Simulation summary

crystal	symmetry	case	theory	remark	result	measured
SrPtCuZn	R3m	-	DFT-HSE06	-	electronic density of states near the Fermi level (within about 0.2 eV) 0.351 states/eV per atom; average vF 7.051 10⁵ m/s	-
YScIn2N4	P4/mmm	-	PET-OMat-S (machine-learned potential)	-	c44 107.0 GPa; Voigt-Reuss-Hill Poisson ratio ν_VRH 0.232; polycrystalline longitudinal sound velocity 6.675 km/s; transverse sound velocity vt of the polycrystalline aggregate 3.945 km/s; θD from elastic constants 550.3 K	-
ordered In0.5Al0.5	Pmmn	-	DFT-HSE06	doubtful	electronic density of states near the Fermi level (within about 0.2 eV) 0.355 states/eV per atom; average vF 10.91 10⁵ m/s	-
FeNi3S4	P-43m	-	BEEF-vdW	-	magnetization M 0.08 Bohr magnetons per atom	-
In2AlAsSb2	I-4m2	-	PBEsol+D3	-	cell volume per atom 29.8 A^3/atom	-
TiSn2Se6	C2/m	(001) biaxial strain, ε∥ = -3%, ε⊥ = 0	optB88-vdW	-	electronic density of states near the Fermi level (within about 0.2 eV) 0.341 states/eV per atom; E(ε) − E(0) 14.63 meV/atom; ⟨σ∥⟩ (tension positive) -3.295 GPa	-
2H-WTe2	-	-1% axial strain in the [0001] direction	r²SCAN+rVV10	-	average lateral strain 0.069 %	-
RbHCl2	I4/mcm	-	r²SCAN+D4	-	average ε∞ 2.431; zero-frequency electronic refractive index (directional average) 1.559; signed birefringence (nε − nω) -0.112	-
beta-WB	Cmcm	-	optB88-vdW	without LO-TO splitting	maximum zone-center phonon frequency (no LO-TO splitting) 622 cm^-1	-
MnVCo6Al4	I4/mmm	-	DFT-PBEsol	-	cell volume per atom 11.3 A^3/atom	-
ordered Sn0.125Si0.875	I-42m	biaxial ε∥ = -1%, (001) plane	DFT-PBEsol	-	E(ε) − E(0) 2.072 meV/atom; ⟨σ∥⟩ (tension positive) -1.538 GPa	-
HfPt2Au	I4/mmm	+1% biaxial strain in the (001) plane	HISS+SOC	-	computed band gap Eg 0.00 eV	-
ordered ZrZnAgIn0.5Al0.5	P-4m2	-	MACE-MPA-0 (machine-learned potential)	-	cell volume per atom 18.1 A^3/atom	-
TiAg	P-6m2	1/1 SL	EAM (force field)	-	cell volume per atom 17.7 A^3/atom	TiAg (P4/mmm): volume 17.17 Å³/atom (diffraction)
FeCo2AlC	P4/mmm	biaxial ε∥ = -2%, (100) plane	DFT-PBEsol	without LO-TO splitting	maximum zone-center phonon frequency (no LO-TO splitting) 782 cm^-1	-
LaTaO4	I41/amd	-	DFT-HSE06	without LO-TO splitting	maximum zone-center phonon frequency (no LO-TO splitting) 914 cm^-1	LaTaO4 (P21/c): highest zone-centre phonon 832 cm⁻¹ (polycrystal, 97.5% dense, infrared reflectivity fit)